When the (010) Hf1 Si4 Ti1 surface (Amm2, no. 38) (3.6 Å thick film) is calculated with PW91, the mean density of states in a window of roughly ±0.2 eV centred on E$_F$ is 0.901 states/eV per atom. We ran DFT-PBE on the (110) Cr5 W2 surface (C2/m, no. 12) (4.0 Å thick film) (remark: doubtful) and found that its mean density of states in a window of roughly ±0.2 eV centred on E$_F$ is 1.137 states/eV per atom. When InGaSe2 (P4/mmm) is calculated with DFT-PBE, the mean density of states in a window of roughly ±0.2 eV centred on E$_F$ is 0.386 states/eV per atom and the average Fermi velocity is 8.440 10⁵ m/s. We ran DFT-PBEsol on the (010) Si4 Ti1 Zr1 surface (Amm2, no. 38) (3.6 Å thick film) and found that its mean density of states in a window of roughly ±0.2 eV centred on E$_F$ is 0.998 states/eV per atom. When L12 ScPt$_3$ (Pm$\bar{3}$m, no. 221) is calculated with DFT-PBE, the mean density of states in a window of roughly ±0.2 eV centred on E$_F$ is 0.718 states/eV per atom and the average Fermi velocity is 3.798 10⁵ m/s. When the (0001) surface of hcp La (P63/mmc) (14.9 Å film) is calculated with rev-vdW-DF2, the mean density of states in a window of roughly ±0.2 eV centred on E$_F$ is 2.377 states/eV per atom. When the (10$\bar{1}$0) Ni1 Ru1 surface (R$\bar{3}$m, no. 166) (5.2 Å thick film) is calculated with DFT-PBEsol, the mean density of states in a window of roughly ±0.2 eV centred on E$_F$ is 1.894 states/eV per atom. We ran DFT-PBE on the (001) surface of cubic CoSe2 (Pa-3) (8.8 Å film) and found that its mean density of states in a window of roughly ±0.2 eV centred on E$_F$ is 0.482 states/eV per atom, its spin polarization near E$_F$ is -6.91 % and its maximum atom-resolved spin moment is 0.713 Bohr magnetons. When Ni1 P1 S3 (C2/m, no. 12) is calculated with PBE+D3(BJ) (remark: not the ground state), the mean density of states in a window of roughly ±0.2 eV centred on E$_F$ is 0.276 states/eV per atom, the spin polarization near E$_F$ is -2.80 % and the maximum atom-resolved spin moment is 1.216 Bohr magnetons. As measured, it has an ordered moment of 1.05 μB (monoclinic layered honeycomb, for Ni, quoted from earlier experiment). When diamond-cubic Ge (Fd-3m) is calculated with DFT-PBEsol (remark: doubtful), the mean density of states in a window of roughly ±0.2 eV centred on E$_F$ is 0.018 states/eV per atom. We ran r²SCAN+D3(BJ) on an ultrathin sheet of Bi1 In2 Sb1 (P4mm, no. 99) (2 layers thick) (remark: doubtful) and found that its mean density of states in a window of roughly ±0.2 eV centred on E$_F$ is 0.240 states/eV per atom. When the (001) C11b NbSi$_2$ surface (I4/mmm, no. 139) (8.2 Å thick film) is calculated with DFT-PBEsol, the mean density of states in a window of roughly ±0.2 eV centred on E$_F$ is 0.373 states/eV per atom. When the (100) In1 Lu2 Pd2 surface (P4/mbm, no. 127) (3.8 Å thick film) is calculated with DFT-r2SCAN (remark: doubtful: the k-mesh, or the interpolation on it, may be too coarse), the mean density of states in a window of roughly ±0.2 eV centred on E$_F$ is 0.743 states/eV per atom. When a (0001)-oriented film of Al3 Cu2 (~10 Å thick) is calculated with DFT-PBE, the mean density of states in a window of roughly ±0.2 eV centred on E$_F$ is 0.374 states/eV per atom. When the (10$\bar{1}$0) Al2 N1 P1 surface (R$\bar{3}$m, no. 166) (5.5 Å thick film) is calculated with PBE+D3(BJ) (remark: doubtful: the k-mesh, or the interpolation on it, may be too coarse), the mean density of states in a window of roughly ±0.2 eV centred on E$_F$ is 0.262 states/eV per atom. When the (110) Pt1 W1 surface (P4/mmm, no. 123) (11.6 Å thick film) is calculated with DFT-r2SCAN, the mean density of states in a window of roughly ±0.2 eV centred on E$_F$ is 0.830 states/eV per atom.